First-principles data

Compound & Symmetry & System & Theory & Result & observed \\
\hline
antiperovskite Co$_{3}$ZnC & - & - & DFT (PBE) & magnetic moment 0.21 μB per atom & - \\
Au$_{2}$ZnSiS$_{4}$ & I$\bar{4}$2m, No. 121 & at 6 GPa & r2SCAN meta-GGA & electron effective mass 0.17 electron masses & - \\
ordered SnS$_{1.5}$Te$_{0.5}$ & P3m1, No. 156 & lattice parameters set to Mo$_{2}$S$_{3}$Te values & DFT (PBE) & density of states within about 0.2 eV of the Fermi level 0.303 states/eV per atom & - \\
w-BN & P63mc & +3% uniaxial strain along [11-20] & DFT (PBEsol) & volume 6.0 Å³ per atom & unstrained BN (F-43m): volume = 5.91 Å³/atom (diffraction) \\